Simulation summary

crystal	space group	system	functional	calculated Eg (direct) [eV]	experiment
Pb4CdSe2Te3	R3m, no. 160	-	r²SCAN0	1.625	-
CaMg5As4	P-3m1, no. 164	(10-10) biaxial strain, ε = -1.5%	LDA	1.287	-
In3Al2P5	I-4m2	-	rVV10	0.997	In3Al2P5 (alloy, P63mc): band gap = 2.23 eV (nanostructure, 300 K, photoluminescence)
HfZr2S2Se4	P3m1, no. 156	under an applied pressure of 1.5 GPa	HISS	2.045	-
NaSe	R3m, no. 160	-	M06-2X	3.701	-
LiZnAsO4	I-4, no. 82	-	HSE06	5.534	-
MgZn2In2Se6	P1, no. 1	-	HSE06	1.936	-
Ga2SeTe2	Imm2, no. 44	+3% biaxial strain in (001), no Poisson relaxation	LAK	1.541	unstrained Ga2SeTe2 (defect zincblende, vacancies without long-range order, F-43m): band gap = 1.27 eV (optical transmission and reflectance)